Si4 Sn1 in R-3m, +2.4% biaxial strain in the (10-10) plane, other dimensions held by PET-OMat-S (machine-learned potential) => energy difference ΔE with respect to the unstrained lattice 13.93 meV per atom, mean in-plane stress (negative in compression) 3.791 GPa
BN in P-6m2 by rev-vdW-DF2 => lowest zone-centre optic mode frequency (negative when imaginary) 48.84 cm-1
CdZnS2 in P3m1, +0.5% biaxial strain in the (0001) plane by HSE06@PBE => calculated minimum direct band gap 2.370 eV
Mo1 S1 Se3 W1 in P3m1, -0.8% uniaxial strain along [11-20] by PBE+D3(BJ) => energy difference ΔE with respect to the unstrained lattice 0.814 meV per atom, σ_uniaxial (tensile > 0) -1.612 GPa
4H-ZnS, +1.6% biaxial strain in the (0001) plane, other dimensions held by PBE (remark: without LO-TO splitting) => highest Γ-point phonon frequency 314 cm-1 [measured: unstrained ZnS (F-43m): highest zone-centre phonon = 277.5 cm⁻¹ (16 K, Raman scattering)]
PtAgCuAl in Pmmm, +1% biaxial strain in the (001) plane by PET-MAD-S 1.6 (machine-learned potential) => energy difference ΔE with respect to the unstrained lattice 1.955 meV per atom, mean in-plane stress (negative in compression) 2.121 GPa
Cu1 S1 in P42/mmc, at 10 GPa by PBE => volume 16 Å³ per atom [measured: Cu1 S1 (P63/mmc) at ambient pressure: volume = 17.01 Å³/atom (diffraction)]
Mo1 Te4 W1 in C2/m by rVV10 => shortest bond length from Mo to its first coordination sphere 2.765 Å, longest Mo–neighbour distance in the first coordination sphere 2.770 Å
B3 Ga1 In2 Sb6 in P3m1 by PBEsol => E_form 0.4 eV per atom
Hf4WC5 in R-3m, +1.6% uniaxial strain along [0001] by PBEsol => unit-cell edge length a 3.200 Å, unit-cell parameter c 40.04 Å, ρ 13.43 g/cc, avg. NN distance r_NN 2.264 Å, shortest bond length from C to its first coordination sphere 2.213 Å, longest C–neighbour distance in the first coordination sphere 2.309 Å
Mo2Se3Te in P3m1, -1.2% biaxial strain in the (0001) plane by PBE+D3(BJ) (remark: doubtful) => average electronic part of the relative permittivity 15.69, static refractive index n(0) averaged over directions 3.961
MgZnGa4O8 in F-43m by PBEsol => ρ 5.648 g/cc, avg. NN distance r_NN 1.979 Å, unit-cell edge length a 8.359 Å, mean bond length between the Ga site and its 6 nearest neighbours 2.000 Å
CuRh2N2Cl2 in R3m by PET-OMAD-S (machine-learned potential) => volume 14 Å³ per atom
Ge1 Si2 Sn1 in Pmma, +0.8% uniaxial strain along [100] by LDA => longest Si–neighbour distance in the first coordination sphere 2.413 Å, average strain perpendicular to the loading direction -0.198 %
Al1 As3 Ga2 In1 Sb1 in Pmm2, -3% biaxial strain in the (010) plane by PBE => calculated band gap 0.0 eV
In1 O4 Sc1 Zn1 in R3m, +3% uniaxial strain along [1-100], other dimensions held by PBEsol (remark: doubtful) => direction-averaged hole mass m_h (harmonic mean) 2.157 m_0